Calculated properties

Compound; Symmetry; Case; Method; Remark; Result; lab value
ordered In₁.₅Ga₀.₅O₃; #146; -; r2SCAN; -; "ρ 7.125 g/cc; average nearest-neighbour interatomic distance 2.045 Å; a-axis length 5.380 Å; cell length c 14.23 Å; average distance from the Ga site to its 6 nearest neighbors 2.022 Å"; -
Hf₂NPd; #160; -; HSE06; -; calculated E_gap 0.00 eV; -
RbS₂Y; #194; +2.25% (101̄0) biaxial strain; HSE06; -; volume per atom 28.2 Å^3/atom; unstrained RbS2Y (R-3m): volume 26.95 Å³/atom (302 K, diffraction)
S₂SeY₂; #71; -; evGW0@r2SCAN; -; calculated smallest valence-to-conduction band gap at the same k-point 3.641 eV; -
rhombohedral barium titanate; -; under uniaxial strain of +1.5% in the [112̄0] direction; PBEsol; -; "strain energy per atom 1.220 meV/atom; uniaxial stress σ (positive in tension) 2.458 GPa"; -
Nb₃S₂; #139; -; r2SCAN+D3(BJ); -; DOS near E_F (about ±0.4 eV) 0.522 states/eV per atom; -
LiScSe₂; #164; -; r2SCANh; -; calculated E_gap 1.97 eV; -
CuMo₅NbPt; #25; -; PBEsol; -; "DOS near E_F (about ±0.2 eV) 1.031 states/eV per atom; Voigt–Reuss–Hill shear modulus 98.58 GPa; VRH-averaged elastic modulus E 262.4 GPa; Poisson's ratio (Voigt–Reuss–Hill average) 0.331; longitudinal sound speed in the polycrystalline material 5.835 km s⁻¹; isotropic aggregate V_S 2.935 km s⁻¹"; -
ordered In₀.₅Al₀.₅O; #33; -; PBEsol; -; "lowest Γ-point phonon frequency excluding acoustic modes (imaginary reported as negative) 27.87 cm^-1; relative permittivity ε_r (electronic contribution, averaged over directions) 5.934; static refractive index n(0) averaged over directions 2.436"; -
MgRh₂Y₂; #71; 1.5 GPa; rMS-RPBEl; -; DOS near E_F (about ±0.2 eV) 0.515 states/eV per atom; -
B₆GaTi₂; #166; -; PBEsol; -; bulk elastic modulus 230 GPa; -
CuFe₂RuSi₄Sr₂; #21; -; PBEsol; doubtful; volume per atom 16.8 Å^3/atom; -
alpha-B; R-3m; at 10 GPa; PET-OMAD-S (machine-learned potential); -; bulk elastic modulus 224 GPa; B (phase not stated) at ambient pressure: bulk modulus 178 GPa (measurement temperature between 1 and 300 K)
NaCdP; P4/nmm; -; AK13; -; calculated smallest valence-to-conduction band gap at the same k-point 2.101 eV; -
PS; #15; 4 GPa; vdW-DF-C09; -; volume per atom 18.4 Å^3/atom; PS (C2/c) at ambient pressure: volume 23.57 Å³/atom (diffraction)
hexagonal Sb₂Te; -; +1.5% biaxial (101̄0) strain at constant perpendicular cell length; OFR2; -; DOS near E_F (about ±0.2 eV) 0.062 states/eV per atom; -
PtCuIn4; I422; -; PET-OMat-S (machine-learned potential); without LO-TO splitting; highest phonon wavenumber at q = 0 (without LO–TO splitting) 179 cm^-1; -
CSi3Ge4; R3m; -; PET-MAD-S 1.6 (machine-learned potential); -; volume per atom 19.1 Å^3/atom; -
Pt₂S₂Se₄Zr; #156; -; M06-SX; -; calculated smallest valence-to-conduction band gap at the same k-point 1.232 eV; -
CaF₄Hg; #123; -; r2SCAN; -; median energy of optical excitations 11.60 eV; -
cubic distrontium silicide; -; -; PBEsol; -; "κ_l,avg (300 K) 5.576 W/m-K; isotropic average of the lattice thermal conductivity tensor at room temperature in the absence of isotopic disorder 5.611 W/m-K"; -
Pd₅Sn₇; #107; -; r2SCAN; -; ΔH_f -0.38 eV atom⁻¹; -
AlB2-type ScZn₂; -; -; OFR2; -; DOS near E_F (about ±0.4 eV) 0.644 states/eV per atom; -
PPdSr; #187; -; SevenNet-0 (machine-learned potential); -; lowest Γ-point phonon frequency excluding acoustic modes (imaginary reported as negative) 77.49 cm^-1; -
A15 trimolybdenum silicide; #223; -; TM; -; volume per atom 14.5 Å^3/atom; volume 14.61 Å³/atom (diffraction)
Ge₂HfSi₄Ta₂; #21; -; PBEsol; without LO-TO splitting; highest phonon wavenumber at q = 0 (without LO–TO splitting) 394 cm^-1; -
pyrite-type N₂Sn; -; -; HSE12s; -; calculated E_gap 2.49 eV; -
AuAlS2; R-3m; -; DSH; -; calculated E_gap 2.93 eV; -
AcF₂I; #164; under uniaxial strain of -1.6% in the [11̄00] direction; HISS; -; calculated smallest valence-to-conduction band gap at the same k-point 5.748 eV; -
AuGeSc; #216; under uniaxial strain of -0.8% in the [111] direction; LDA; -; "strain energy per atom 0.659 meV/atom; uniaxial stress σ (positive in tension) -1.327 GPa"; -
BCY; #187; -; RPA@r2SCAN; doubtful: the cell and its end members may not have kept one structure; mixing enthalpy with respect to P6/mmm YB₂ and P6/mmm YC₂ -108.8 meV/atom; -
Mg2NbIn; P4/mmm; -; PBEsol; -; Debye characteristic temperature from elastic data 396.5 K; -